## AuSr₂P (Fm3̄m)
SOGGA results
directional harmonic mean hole mass ⟨1/m_h*⟩⁻¹: 0.142 mₑ
Voigt–Reuss–Hill shear modulus: 32.06 GPa
Young's modulus (Voigt–Reuss–Hill average): 79.78 GPa
single-crystal elastic constant C11: 109.0 GPa
single-crystal elastic constant C12: 23.49 GPa

## ZnHg₂SnTe₄ (P4̄m2)
DFT-LDA results
enthalpy of formation: -0.10 eV/atom

## Mg4STe3 (Cm), +2% biaxial strain in the (001) plane, other dimensions held
PBE0 results
calculated band gap E_g: 3.24 eV

## AgYSeS (P3m1), -0.5% (0001) biaxial strain
r²SCAN results
a: 4.083 Å
unit-cell parameter c: 20.50 Å
volumetric mass density: 5.181 g/cm³
average nearest-neighbour interatomic distance: 2.631 Å
d_min(Se–first shell): 2.564 Å
maximum distance from Se to its first-shell neighbors: 2.897 Å

## RuNbP (F4̄3m)
GGA-PBEsol results
enthalpy of formation: -0.60 eV/atom

## BiTaNa₂O₆ (R3)
r²SCAN results
V/N: 12.4 Å³ per atom

## Ag₅Ba (F4̄3m)
MACE-MPA-0 (machine-learned potential) results
V/N: 23.0 Å³ per atom
expt.: Ag5Ba (P6/mmm): volume 22.42 Å³/atom (diffraction)

## PbPdTi₆ (Pm3̄)
PET-OMAD-S (machine-learned potential) results
Voigt–Reuss–Hill shear modulus: 52.07 GPa
Young's modulus (Voigt–Reuss–Hill average): 136.8 GPa
single-crystal elastic constant C11: 206.1 GPa
single-crystal elastic constant C12: 80.27 GPa
single-crystal elastic constant C44: 45.89 GPa
ν (Hill average): 0.313

## BeS (P-3m1)
RPA@r2SCAN results
relative energy vs. the wurtzite polymorph: 144.0 meV/atom

## PbTiBa₂O₆ (Fm3̄m)
HSE results
electron effective mass: 0.37 mₑ

## NbTa₂K₃O₉ (Cmmm)
GGA-PBEsol results
Voigt–Reuss–Hill shear modulus: 125.7 GPa
Young's modulus (Voigt–Reuss–Hill average): 311.4 GPa
ν (Hill average): 0.239
polycrystalline longitudinal sound velocity: 7.649 km/s
transverse sound velocity v_t of the polycrystalline aggregate: 4.481 km/s

## ordered PbHf₀.₅Zr₀.₅O₃ (P1), 6 GPa
HSE results
V/N: 13.8 Å³ per atom

## zinc-blende BeTe
LDA (VWN) results
calculated band gap E_g: 1.92 eV
expt.: band gap 2.8 eV

## SnNi₂MnN (P4/mmm)
SevenNet-l3i5 (machine-learned potential) results
remark: doubtful: the cell and its end members may not have kept one structure
enthalpy of mixing ΔH_mix from the Pm3̄m end members Mn₃SnN and Ni₃SnN: -39.15 meV/atom

## hexagonal WSi₂ (P6₂22), uniaxially strained by -0.5% along [11̄00]
GGA-PBEsol results
remark: without LO-TO splitting
highest-frequency Γ mode without LO–TO splitting: 421 cm⁻¹
expt.: WSi2 (I4/mmm): highest zone-centre phonon 450 cm⁻¹ (film, Raman scattering)

## Pt₂CoTi₃Ge₃ (R32)
PBEsol+DMFT results
highest long-lived on-site d-electron moment in the paramagnetic (PM) phase: 0.198 μ_B
largest instantaneous d-electron local moment: 1.632 μ_B
m*/m_band: 1.252